Calculated properties

[r2SCAN] V2MoGe2 in P4/mbm: volume = 14.4 Å³ per atom
[PBEsol] intermetallic Sc4Co in I4/m: volume = 20.0 Å³ per atom
[PET-OMat-S (machine-learned potential)] Pd6Pt2ZnCd3 in I4mm: volume = 16.3 Å³ per atom
[PBEsol] intermetallic ZrNi2 in I4/mmm: volume = 13.9 Å³ per atom [experiment: ZrNi2 (Fd-3m): volume 13.78 Å³/atom (diffraction)]